DFT results

According to r2SCAN, Ni5Gd (space group P6/mmm) has a net magnetic moment μ of 0.87 Bohr magnetons per atom. Measurements on it find a saturation moment per atom of 1.033 μB.